Calculations on CoAuSn8 (space group C222) with MACE-MPA-0 (machine-learned potential) yield a compression modulus of 56 GPa. Calculations on GaN (space group No. 194) with r²SCAN yield a calculated direct band gap of 2.137 eV. Measurements on GaN (P63mc) find a band gap of 3.36 eV (bulk). Calculations on Li₄TeSeO₈ (space group No. 38) with GGA-PBEsol (remark: doubtful) yield a hole effective mass mh* harmonically averaged over directions of 2.451 m_0. Calculations on CsI (space group No. 221) (fixed TlI cell) with GW (G0W0@PBEsol) yield a calculated E_gap of 5.53 eV. As measured, unstrained CsI (CsCl type, Pm-3m) has a band gap of 6.1 eV (mostly low-temperature values). With GGA-PBEsol, we obtain for SnAuNi₂ (space group No. 225) a ΔEf of -0.15 eV/atom. With PBE+U, we obtain for Fe2Tl2F7 (space group Imma) a largest local magnetic moment (spin contribution) of 4.410 μ_B. Calculations on TaNO (space group No. 12) (uniaxially strained by +1.6% along [100]) with GGA-PBEsol (remark: doubtful) yield a conduction-band effective mass of 0.80 m_0. Calculations on PSbO₄ (space group No. 65) with r²SCAN yield a V/N of 10.7 Å3/atom. With PBE0, we obtain for ordered HgS₀.₅Se₀.₅ (space group No. 156) (uniaxially strained by -1% along [0001]) a calculated E_gap of 0.52 eV. With GGA-PBE, we obtain for Au4Li (space group R-3m) (-0.5% biaxial strain in the (0001) plane) an a of 2.872 Å, a c-axis length of 35.88 Å, a ρ_calc of 15.45 g/cc, an average nearest-neighbor distance ⟨dNN⟩ of 2.778 Å, a minimum first-shell distance around Au of 2.716 Å and a longest Au bond length in the first coordination shell of 3.068 Å. With GGA-PBEsol, we obtain for GaInSc₃N₅ (space group No. 8) ((001) biaxial strain, ε = -2.4%) a longest Sc bond length in the first coordination shell of 2.321 Å and a lattice strain perpendicular to the (001) planes of 2.339 %. With HSE, we obtain for rhombohedral Al₄C₃ (space group No. 166) ((0001) biaxial strain, ε = +1.5%) a calculated direct band gap of 2.846 eV. With rSCAN, we obtain for Tl₃ClBr₂ (space group No. 187) ((0001) biaxial strain, ε = -1.2%) a conduction-band effective mass of 0.29 m_0. With GGA-PBEsol, we obtain for Ru₃Sb (space group No. 221) a lowest q = 0 optical phonon frequency ν_opt (minus sign if imaginary) of 76.00 1/cm. With r²SCAN, we obtain for Ge2V2Te5 (space group P-3m1) a net magnetization of 0.46 μB/atom. Calculations on ZnCdMg₂S₄ (space group No. 156) with PET-OMAD-S+D3(BJ) (machine-learned potential) yield a V/N of 21.6 Å3/atom. With GGA-PBE, we obtain for MgRh (space group No. 221) (fixed RhAl cell) a density of states N(E) averaged over approximately EF ± 0.2 eV of 0.530 states/eV per atom, a Fermi-surface average of vF of 6.764 10⁵ m/s, a free-carrier plasma energy averaged over all directions of 7.469 eV and a direction-averaged ρλ of 7.309 10⁻¹⁶ Ω m². With GGA-PBE, we obtain for α-quartz SiO₂ (space group No. 154) (uniaxially strained by +3% along [0001]) a lowest q = 0 optical phonon frequency ν_opt (minus sign if imaginary) of 106.2 1/cm, a mean high-frequency relative permittivity of 2.390, a direction-averaged n(0) of 1.546 and a birefringence Δn (ne − no) of 0.019. In the lab, unstrained SiO2 (quartz (amethyst), P3121) shows a size of the birefringence of 0.009 (single crystal). In the lab, unstrained SiO2 (quartz, P3121) shows a refractive index of 1.55 (rounded). In the lab, unstrained SiO2 (α-quartz, P3121) shows an electronic permittivity of 2.4. Calculations on FePd₃ (space group No. 166) (fixed Ni₃Fe cell) with optB86b-vdW yield a net magnetization of 0.72 μB/atom. Measurements on unstrained FePd3 (Pm-3m) find a saturation moment per atom of 1.09 μB (experimental moment per formula unit). Calculations on a nanosheet of Sb₂S₃ (uniaxially strained by -1.6% along a shortest lattice vector) with HSE06@PBE yield a calculated direct band gap of 1.450 eV. Calculations on diamond cubic Si (space group Fd-3m) with GGA-PBE yield a V/N of 20.4 Å3/atom. Experiment gives it a volume of 20.02 Å³/atom (300 K, diffraction). With GGA-PBEsol, we obtain for ZnAu₂ (space group No. 227) a density of states N(E) averaged over approximately EF ± 0.2 eV of 0.351 states/eV per atom. Calculations on InGaY₂N₄ (space group No. 119) with GGA-PBE yield a V/N of 13.3 Å3/atom. Calculations on MgCu2-type Pd₂Ba ((001) biaxial strain, ε = +0.8%) with GGA-PBEsol (remark: doubtful) yield a density of states N(E) averaged over approximately EF ± 0.2 eV of 0.231 states/eV per atom.